HSE06 run on YCu2O4 (space group C2/c) (remark: without scattering by spins) finished: κ_L along a at room temperature (HSE06, BTE) = 16.95 W m⁻¹ K⁻¹, κ_ph,b (300 K, HSE06 BTE) = 17.64 W m⁻¹ K⁻¹, c-axis lattice thermal conductivity at room temperature from the Boltzmann transport equation with HSE06 = 17.57 W m⁻¹ K⁻¹, average isotopically pure lattice thermal conductivity at room temperature (BTE, HSE06) = 16.97 W m⁻¹ K⁻¹, lattice thermal conductivity along the most conductive direction at room temperature from the Boltzmann transport equation with HSE06 = 17.72 W m⁻¹ K⁻¹
HSE06 run on sinoite (disilicon dinitride oxide) finished: κ_L along a at room temperature (HSE06, BTE) = 76.67 W m⁻¹ K⁻¹, κ_ph,b (300 K, HSE06 BTE) = 98.58 W m⁻¹ K⁻¹, c-axis lattice thermal conductivity at room temperature from the Boltzmann transport equation with HSE06 = 99.00 W m⁻¹ K⁻¹, HSE06 BTE mean free path Λ_50 at 50% thermal conductivity accumulation at room temperature = 229.5 nm, average isotopically pure lattice thermal conductivity at room temperature (BTE, HSE06) = 92.89 W m⁻¹ K⁻¹, fractional four-phonon scattering rate Γ_4/Γ_tot of heat-carrying phonons at room temperature from the HSE06 Boltzmann transport equation (BTE) = 5.0 %
HSE06 run on SrV2O5 (space group Pmmn) (remark: without scattering by spins) finished: κ_L along a at room temperature (HSE06, BTE) = 8.63 W m⁻¹ K⁻¹, κ_ph,b (300 K, HSE06 BTE) = 6.46 W m⁻¹ K⁻¹, c-axis lattice thermal conductivity at room temperature from the Boltzmann transport equation with HSE06 = 4.08 W m⁻¹ K⁻¹, average isotopically pure lattice thermal conductivity at room temperature (BTE, HSE06) = 6.41 W m⁻¹ K⁻¹, lattice thermal conductivity along the most conductive direction at room temperature from the Boltzmann transport equation with HSE06 = 8.63 W m⁻¹ K⁻¹
HSE06 run on Be2Ge5N8 (space group C2/m) finished: κ_L along a at room temperature (HSE06, BTE) = 43.85 W m⁻¹ K⁻¹, κ_ph,b (300 K, HSE06 BTE) = 57.26 W m⁻¹ K⁻¹, c-axis lattice thermal conductivity at room temperature from the Boltzmann transport equation with HSE06 = 64.68 W m⁻¹ K⁻¹, HSE06 BTE mean free path Λ_50 at 50% thermal conductivity accumulation at room temperature = 337.4 nm, average isotopically pure lattice thermal conductivity at room temperature (BTE, HSE06) = 62.54 W m⁻¹ K⁻¹, fractional four-phonon scattering rate Γ_4/Γ_tot of heat-carrying phonons at room temperature from the HSE06 Boltzmann transport equation (BTE) = 1.4 %
HSE06 run on ZnAlON (space group Pmc21) finished: κ_L along a at room temperature (HSE06, BTE) = 29.89 W m⁻¹ K⁻¹, κ_ph,b (300 K, HSE06 BTE) = 23.01 W m⁻¹ K⁻¹, c-axis lattice thermal conductivity at room temperature from the Boltzmann transport equation with HSE06 = 26.88 W m⁻¹ K⁻¹, HSE06 BTE mean free path Λ_50 at 50% thermal conductivity accumulation at room temperature = 177.4 nm, average isotopically pure lattice thermal conductivity at room temperature (BTE, HSE06) = 27.57 W m⁻¹ K⁻¹, fractional four-phonon scattering rate Γ_4/Γ_tot of heat-carrying phonons at room temperature from the HSE06 Boltzmann transport equation (BTE) = 7.6 %
HSE06 run on Pt2TiO6 (space group P2_12_12) finished: κ_L along a at room temperature (HSE06, BTE) = 9.57 W m⁻¹ K⁻¹, κ_ph,b (300 K, HSE06 BTE) = 10.89 W m⁻¹ K⁻¹, c-axis lattice thermal conductivity at room temperature from the Boltzmann transport equation with HSE06 = 9.05 W m⁻¹ K⁻¹, HSE06 BTE mean free path Λ_50 at 50% thermal conductivity accumulation at room temperature = 58.4 nm, average isotopically pure lattice thermal conductivity at room temperature (BTE, HSE06) = 9.89 W m⁻¹ K⁻¹, fractional four-phonon scattering rate Γ_4/Γ_tot of heat-carrying phonons at room temperature from the HSE06 Boltzmann transport equation (BTE) = 9.4 %
HSE06 run on LiAlGeSi6As2 (space group P2_1/m) finished: κ_L along a at room temperature (HSE06, BTE) = 14.17 W m⁻¹ K⁻¹, κ_ph,b (300 K, HSE06 BTE) = 18.29 W m⁻¹ K⁻¹, c-axis lattice thermal conductivity at room temperature from the Boltzmann transport equation with HSE06 = 2.45 W m⁻¹ K⁻¹, HSE06 BTE mean free path Λ_50 at 50% thermal conductivity accumulation at room temperature = 75.2 nm, average isotopically pure lattice thermal conductivity at room temperature (BTE, HSE06) = 12.04 W m⁻¹ K⁻¹, fractional four-phonon scattering rate Γ_4/Γ_tot of heat-carrying phonons at room temperature from the HSE06 Boltzmann transport equation (BTE) = 9.0 %
HSE06 run on CsCuPTe2Se (space group P2_1/c) finished: κ_L along a at room temperature (HSE06, BTE) = 0.33 W m⁻¹ K⁻¹, κ_ph,b (300 K, HSE06 BTE) = 0.13 W m⁻¹ K⁻¹, c-axis lattice thermal conductivity at room temperature from the Boltzmann transport equation with HSE06 = 0.12 W m⁻¹ K⁻¹, HSE06 BTE mean free path Λ_50 at 50% thermal conductivity accumulation at room temperature = 2.3 nm, average isotopically pure lattice thermal conductivity at room temperature (BTE, HSE06) = 0.19 W m⁻¹ K⁻¹, fractional four-phonon scattering rate Γ_4/Γ_tot of heat-carrying phonons at room temperature from the HSE06 Boltzmann transport equation (BTE) = 26.0 %
HSE06 run on TlPbCuSiO4 (space group Pc) finished: κ_L along a at room temperature (HSE06, BTE) = 0.44 W m⁻¹ K⁻¹, κ_ph,b (300 K, HSE06 BTE) = 0.52 W m⁻¹ K⁻¹, c-axis lattice thermal conductivity at room temperature from the Boltzmann transport equation with HSE06 = 0.38 W m⁻¹ K⁻¹, HSE06 BTE mean free path Λ_50 at 50% thermal conductivity accumulation at room temperature = 12.3 nm, average isotopically pure lattice thermal conductivity at room temperature (BTE, HSE06) = 0.47 W m⁻¹ K⁻¹, fractional four-phonon scattering rate Γ_4/Γ_tot of heat-carrying phonons at room temperature from the HSE06 Boltzmann transport equation (BTE) = 36.3 %
HSE06 run on zinc-blende gallium(III) phosphide finished: κ_L along a at room temperature (HSE06, BTE) = 106.38 W m⁻¹ K⁻¹, κ_ph,b (300 K, HSE06 BTE) = 106.38 W m⁻¹ K⁻¹, c-axis lattice thermal conductivity at room temperature from the Boltzmann transport equation with HSE06 = 106.38 W m⁻¹ K⁻¹, HSE06 BTE mean free path Λ_50 at 50% thermal conductivity accumulation at room temperature = 798.1 nm, average isotopically pure lattice thermal conductivity at room temperature (BTE, HSE06) = 118.26 W m⁻¹ K⁻¹, fractional four-phonon scattering rate Γ_4/Γ_tot of heat-carrying phonons at room temperature from the HSE06 Boltzmann transport equation (BTE) = 15.0 %; vs experiment: thermal conductivity = 110 W/(m K) (300 K), thermal conductivity = 100 W/(m K) (300 K)
HSE06 run on B1 zinc(II) oxide finished: κ_L along a at room temperature (HSE06, BTE) = 10.03 W m⁻¹ K⁻¹, κ_ph,b (300 K, HSE06 BTE) = 10.03 W m⁻¹ K⁻¹, c-axis lattice thermal conductivity at room temperature from the Boltzmann transport equation with HSE06 = 10.03 W m⁻¹ K⁻¹, HSE06 BTE mean free path Λ_50 at 50% thermal conductivity accumulation at room temperature = 45.1 nm, average isotopically pure lattice thermal conductivity at room temperature (BTE, HSE06) = 10.15 W m⁻¹ K⁻¹, fractional four-phonon scattering rate Γ_4/Γ_tot of heat-carrying phonons at room temperature from the HSE06 Boltzmann transport equation (BTE) = 19.0 %; vs experiment: ZnO (P63mc): thermal conductivity = 54 W/(m K) (single crystal, along c, 300 K); ZnO (wurtzite, P63mc): thermal conductivity = 60 W/(m K) (in the basal plane)
HSE06 run on BaW6Br3Cl11 (space group P1) finished: κ_L along a at room temperature (HSE06, BTE) = 0.27 W m⁻¹ K⁻¹, κ_ph,b (300 K, HSE06 BTE) = 0.29 W m⁻¹ K⁻¹, c-axis lattice thermal conductivity at room temperature from the Boltzmann transport equation with HSE06 = 0.29 W m⁻¹ K⁻¹, HSE06 BTE mean free path Λ_50 at 50% thermal conductivity accumulation at room temperature = 9.8 nm, average isotopically pure lattice thermal conductivity at room temperature (BTE, HSE06) = 0.29 W m⁻¹ K⁻¹, fractional four-phonon scattering rate Γ_4/Γ_tot of heat-carrying phonons at room temperature from the HSE06 Boltzmann transport equation (BTE) = 27.5 %